Calculated properties

Formula, Symmetry, System, Method, Remark, Result, experimental value
CoMnP, Pnma, -, MACE-MPA-0 (machine-learned potential), -, E_f -0.67 eV per atom, -
Mg2Si, Fm-3m, "Ag substituting for Mg, 1 in 32", LDA, -, calculated widest band gap in the vicinity of the Fermi level 0.221 eV; calculated HOMO-LUMO gap 0.000 eV, undoped Mg2Si (Fm-3m): band gap 0.77 eV (extrapolated to 0 K)
Ag2Au, P-3m1, "In replacing Ag, 12.5% In-doped", GGA-PBE, -, a-axis lattice constant 2.940 Å; lattice parameter c 7.299 Å; average distance from the dopant site to its 12 nearest neighbors 2.961 Å; relative variation of the volume per atom 2.132 %, -
TaNbSb2, Imm2, "(010) surface, 5.6 Å film", GGA-PBE, -, surface energy σ 1.54 J m-2, -
CsCl-type HfRu (110), -, 9.1-Å-thick slab, PET-OMat-S (machine-learned potential), -, surface energy σ 2.18 J m-2, -
CoMnTi2, Fm-3m, "W replacing Ti, site fraction 1/16", rSCAN, doubtful: it includes the strain energy of another functional's geometry, substitutional energy 0.69 eV, -
Ag3Al6Co, P3m1, "Pb replacing Al (next to 1 Co), site fraction 1/18", LAK, -, DOS near EF (about ±0.4 eV) 0.274 states/eV per atom, -
KNa2AsO4, I-42m, "Si substituting for As, 1 in 4", PBEsol0, -, calculated widest band gap in the vicinity of the Fermi level 4.491 eV; calculated HOMO-LUMO gap 0.000 eV; net spin magnetisation per cell 1 μB; highest spin magnetic moment among all atomic sites 0.209 μB, -
Y3Si2I, P-3m1, "(11-20) surface, 4.1 Å film", GGA-PBEsol, -, conduction band minimum below the vacuum level 3.36 eV, -
S5SeSn3, P3m1, "neutral Se-on-S antisite defect (site 1 of 5), 36 atoms/cell", HSE06@PBE, -, calculated widest band gap in the vicinity of the Fermi level 1.446 eV; calculated HOMO-LUMO gap 1.446 eV, -
ordered CrMo0.25W0.75N2, P-3m1, -, PET-OMat-S (machine-learned potential), -, E_f -0.44 eV per atom, -
Na2Se2S, Cmc21, -, LDA, -, average volume per atom 22.2 Å3/atom, -